DFT results

[PET-OMAD-S (machine-learned potential)] ZrTaW₂N₄ (R3̄m, rhombohedral): lowest zone-center optical phonon frequency (negative if imaginary) = -96.43 cm^-1
[PBEsol] B20 iron monosilicide: shear modulus (VRH average) = 149.4 GPa, modulus of elasticity (Hill average) = 371.2 GPa, elastic modulus C11 = 417.6 GPa, elastic modulus C12 = 151.8 GPa, elastic modulus C44 = 161.5 GPa [expt.: shear modulus = 116.5 GPa (ultrasonic interferometry with synchrotron X-rays), Young's modulus = 312 GPa (polycrystal, 273 K, flexural resonance), C11 = 316.7 GPa (single crystal, 300 K), C12 = 112.9 GPa (single crystal, 292.8 K, ultrasonic pulse-echo), C44 = 125.2 GPa (single crystal, 300 K)]
[PBEsol] Ru2CoNi (Fm-3m), at 6 GPa: length of lattice vector a = 5.729 Å, calculated density = 11.30 g/cm³, average nearest-neighbor distance ⟨dNN⟩ = 2.481 Å, average nearest-neighbor distance at the 8-coordinate Ru site = 2.481 Å
[MACE-MPA-0 (machine-learned potential)] hcp technetium (P6₃/mmc, hexagonal): mean atomic volume = 14.7 Å^3/atom [expt.: volume = 14.30 Å³/atom (diffraction)]
[PET-OMAD-S (machine-learned potential)] Ti4Si3Ge (P2/m), +2% biaxial strain in the (100) plane: elastic strain energy = 5.253 meV per atom, average in-plane stress (tensile positive) = 2.712 GPa
[PBEsol] IrNi₃Ge₂Si₂ (Pm, monoclinic), (001) biaxial strain, ε = +1%: maximum first-shell bond length around germanium = 2.811 Å, relative change in the (001) interplanar spacing = -1.056 %
[r2SCAN] MgB2H8, sheet (remark: without LO-TO splitting): highest phonon wavenumber at q = 0 (without LO–TO splitting) = 2637 cm^-1
[LDA] L1₁-ordered PtCu, under uniaxial strain of -2% in the [0001] direction: density of states within about 0.2 eV of the Fermi energy = 0.413 states/eV per atom, average band velocity magnitude at EF = 7.527 10⁵ m/s, elastic strain energy = 5.668 meV per atom, uniaxial normal stress (compression negative) = -7.000 GPa
[PBEsol] RuAsSb (Pmn2₁, orthorhombic): lowest zone-center optical phonon frequency (negative if imaginary) = 95.96 cm^-1
[rigid-ion Morse (force field)] titanium orthosilicate (Cmmm, orthorhombic): lowest zone-center optical phonon frequency (negative if imaginary) = 38.43 cm^-1
[SevenNet-0 (machine-learned potential)] InGa₃As₃Sb (Amm2, orthorhombic), +4.5% [010]/[100] shear strain (remark: without LO-TO splitting): highest phonon wavenumber at q = 0 (without LO–TO splitting) = 210 cm^-1
[r2SCAN] K₃Ag₃Bi₂ (P6̄m2, hexagonal): length of lattice vector a = 5.446 Å, unit-cell parameter c = 9.866 Å, calculated density = 5.628 g/cm³, average nearest-neighbor distance ⟨dNN⟩ = 3.080 Å
[PBEsol] barium zirconium oxide (I4/mcm, tetragonal), under uniaxial strain of -1% in the [001] direction: elastic strain energy = 1.320 meV per atom, uniaxial normal stress (compression negative) = -2.839 GPa
[PBEsol] MgZnSeTe (Pmm2), +1.5% biaxial strain in the (001) plane: lowest zone-center optical phonon frequency (negative if imaginary) = 55.83 cm^-1
[HSE06@PBE] Li₂HOCl (Pnma, orthorhombic), (001) biaxial strain, ε = +2.4%: calculated Eg (direct) = 6.888 eV
[PBE+D3(BJ)] NbReS₂Se₂ (P6̄m2, hexagonal), at p = 6 GPa (remark: doubtful: the cells may be in different spin or electronic states, so their differences needn't come from the stated change): DOS at the Fermi level = 0.583 states/eV per atom
[PBEsol] tantalum(V) oxide (Cmmm, orthorhombic), (010) biaxial strain, ε = +1.2%: mean atomic volume = 14.1 Å^3/atom [expt.: unstrained Ta2O5 (Pmmm): volume = 12.73 Å³/atom (diffraction)]
[HSE06@PBE] Na₃LiS₄ (P3̄m1, trigonal), (0001) biaxial strain, ε = -2.4%: calculated bandgap energy = 2.25 eV
[PBE+D3(BJ)] Na₂CuBr₃ (P3̄m1, trigonal): ΔEf = -1.33 eV/atom
[PET-OMAD-S (machine-learned potential)] Cd₃Hg₃S₅Se (P3m1, trigonal) (remark: without LO-TO splitting): highest phonon wavenumber at q = 0 (without LO–TO splitting) = 289 cm^-1
[SevenNet-l3i5 (machine-learned potential)] Mg₃Zn₄O₇ (R3m, rhombohedral), R3m chemical order, 29% hetero-pairs: shear modulus (VRH average) = 42.12 GPa, modulus of elasticity (Hill average) = 113.5 GPa, elastic modulus C11 = 200.5 GPa, elastic modulus C12 = 95.17 GPa, elastic modulus C13 = 77.93 GPa, elastic modulus C33 = 214.8 GPa
[optB88-vdW] In₃Na₅O₄ (I4/mmm, tetragonal): mean atomic volume = 17.4 Å^3/atom
[PBEsol] NbMnSi (P6̄2m, hexagonal), (0001) biaxial strain, ε = -1.5%: mean atomic volume = 13.3 Å^3/atom [expt.: unstrained NbMnSi (P-62m): volume = 14.07 Å³/atom (diffraction)]
[PBE0@PBE] BaCdAsF (P4/nmm, tetragonal): calculated bandgap energy = 2.30 eV